DFT results

When KBiSTe (R3m) is calculated with RPA@r2SCAN, the formation energy from the elements is -0.82 eV/atom. We ran MACE-MPA-0 (machine-learned potential) on SrZnO₂ (Cmcm) and found that its volume is 14.3 A^3/atom. Measurements on SrZnO2 (Pnma) find a volume of 13.90 Å³/atom (diffraction). When NiPtAl2 (P4/mmm) (+0.8% uniaxial strain along [001]) is calculated with HSE, the lowest zone-center optical phonon frequency (negative if imaginary) is 90.44 cm⁻¹. When TiZrGe (P4/nmm) is calculated with GGA-PBEsol, the density of states within about 0.4 eV of the Fermi energy is 0.834 states/eV per atom and the maximum zone-centre vibrational frequency of the computational cell is 273.0 cm⁻¹. When Sc₂Ag₂C (R-3m) is calculated with r²SCAN, the ρ × λ parallel to the c axis is 41.64 10⁻¹⁶ Ω m². When PdTeO₄ (C2/c) is calculated with GGA-PBEsol (remark: doubtful), the conduction-band effective mass is 2.62 m_e. When ordered Ti₂Mg₀.₇₅Cd₀.₂₅ (C2/m) is calculated with HSE, the formation energy from the elements is -0.02 eV/atom. When scheelite ZrGeO₄ (under biaxial strain of +4.5% in the (001) plane, other dimensions fixed) is calculated with HSE06+BSE, the index of refraction at 589 nm (excitons included) is 2.254.